Calculations on IrMn₃ (Pm3̄m) with r2SCAN yield a unit-cell parameter a of 3.921 Å, a mass per unit volume of 9.833 g cm⁻³ and a mean nearest-neighbour distance of 2.773 Å. In the lab, it shows a = 3.77 Å and a density of 11070 kg/m³ (L12 (AuCu3 type)).